Calculated properties

crystal  space group  method  remark  formation energy from the elements [eV per atom]  experimental value
Pb4GeSn3  P2  PET-OMat-S (machine-learned potential)  -  0.2  -
SnSi11  P3m1  r2SCAN+SOC  -  0.1  -
CaSnNCl  R3m  PBE+D3(BJ)  -  -1.1  -
CuSi4  Ccce  PET-MAD-S 1.6 (machine-learned potential)  doubtful: it relaxed to a cell whose proportions differ from the given one's by over 8%  0.4  -
HfVCo2Si2  Pmc21  SevenNet-0 (machine-learned potential)  -  -0.8  -
magnesium alanate (MgAl2H8)  P-3m1  r2SCAN+rVV10  doubtful: it includes the strain energy of another functional's geometry  -0.1  formation enthalpy -80.33 kJ/mol, or -0.07569 eV/atom (powder, Calvet microcalorimetry)
Ge2Si3  C2/m  DFT (r2SCAN)  -  0.0  -
CuAl3  P4/mmm  r2SCAN+D4  -  -0.1  -